Calculated properties

rSCAN predicts that gallium monophosphide (GaP) in P6$_{3}$/mmc has an electronic DOS in a window of about ±0.2 eV centered on the Fermi energy of 0.336 states/eV per atom, a mean Fermi speed of 6.964 10⁵ m/s and a total energy per atom referenced to the zinc-blende (B3) structure of 509.5 meV atom⁻¹.
HSE06+D3(BJ) predicts that antimony sesquioxide (Sb$_{2}$O$_{3}$) in P2$_{1}$/c (under biaxial strain of -1.2% in the (010) plane) (remark: without LO-TO splitting) has a highest optical phonon frequency at Γ of 693 cm^-1. Measurements on unstrained Sb2O3 (Pccn) find a highest zone-centre phonon of 683.3 cm⁻¹ (powder, Raman).
LDA predicts that SnGe2 in P-3m1 (-0.5% biaxial strain in the (0001) plane) has an average volume per atom of 25.2 Å3/atom.
r2SCAN gives Ga2 S5 in I4/m (remark: doubtful) a harmonic average of the effective mass of holes over crystal directions of 0.846 m_0.
r2SCAN predicts that Cu2GeS3 in Imm2 (-0.75% uniaxial strain along [010]) (remark: without LO-TO splitting) has a highest optical phonon frequency at Γ of 401 cm^-1.
r2SCAN gives Ca2 Mg1 N2 in Cc a static dielectric constant ε$_{0}$ of 15.9.
DD-r2SCANH predicts that Mg5 O6 Zn1 in P$\bar{6}$m2 (under biaxial strain of +2% in the (11$\bar{2}$0) plane) has a calculated smallest direct gap of 5.989 eV.
r2SCAN+D3(BJ) predicts that Ruddlesden–Popper Sr$_{3}$Ti$_{2}$O$_{7}$ (shear strain of +2.25% between the [100] and [001] directions) has a static dielectric constant ε$_{0}$ of 93.3. When unstrained Sr3Ti2O7 (I4/mmm) is measured, the static permittivity is 57.9 (ceramic, at 2.5 GHz).